First-principles data

Within GGA-PBEsol, Hg2SiSe4 (I-4, #82) is found to have a calculated band gap of 0.76 eV.
Within GGA-PBEsol, Mo3Ru (Immm, #71) is found to have a volume of 14.9 Å³ per atom.
Within GGA-PBEsol, Li2InGaSeTe3 (P1, #1) (pressurized to 6 GPa) is found to have a volume of 21.7 Å³ per atom.
Within TM, full-Heusler MnCo2Al (remark: doubtful: the average over energy may be far from the value at the Fermi level itself, and can even change the other way) is found to have a density of states within about 0.2 eV of the Fermi level of 0.506 states/eV per atom.
wurtzite-derived ZnSiN2 ([001]–[100] shear strain: +5.4%) was studied in r²SCAN (remark: without LO-TO splitting), where its top optical phonon equals 949 cm⁻¹.
Ir2Ga3 (P-3m1, #164) was studied in optB88-vdW, where its calculated band gap equals 0.00 eV.
CuGeP2 (I-42d) was studied in GGA-PBEsol, where its resistivity at 300 K equals 29.4 μΩ cm.
Within PET-OMat-S (machine-learned potential), TaAlSn (Imma, #74) (remark: doubtful: the cell and its end members may not have kept one structure) is found to have an energy of mixing from TaSn2 and TaAl2 in the I4/mcm structure of 43.34 meV/atom.
Within MS0, CdHgZn2S4 (Cm, #8) (pressurized to 6 GPa) is found to have a calculated smallest direct gap of 1.538 eV.
omega-phase Nb (+3% axial strain in the [1-100] direction) was studied in HSEsol, where its lowest optical phonon at the zone centre (negative if imaginary) equals -168.3 cm⁻¹.
Within SevenNet-l3i5 (machine-learned potential), Al2BiSbO8 (Immm) is found to have a volume of 11.1 Å³ per atom.
Within PET-OMAD-S (machine-learned potential), NaAg3TiSe4 (P-43m, #215) is found to have a longitudinal speed of sound in a polycrystal of 3.071 km/s, a transverse speed of sound in a polycrystal of 1.393 km/s and an elastic Debye temperature of 157.9 K.
LuSc3In4 (I4/mmm, #139) was studied in PET-MAD-S 1.6 (machine-learned potential), where its bulk modulus equals 55 GPa.
Within MS2, chalcopyrite AgInSe2 (I-42d) is found to have a calculated smallest direct gap of 0.242 eV. In the lab, AgInSe2 (I-42d) shows a band gap of 1.2 eV (chalcopyrite, 298 K).
Within HISS+SOC, BaAg2GeS4 (I222) (remark: doubtful) is found to have a calculated band gap of 2.27 eV. Experiment gives BaAg2GeS4 (I-42m) an optical gap of 2.02 eV (at room temperature, by diffuse reflectance, on a polycrystalline sample).
Zr2Ag2GaAl (P-6m2) was studied in MACE-MPA-0 (machine-learned potential), where its lowest optical phonon at the zone centre (negative if imaginary) equals 34.16 cm⁻¹.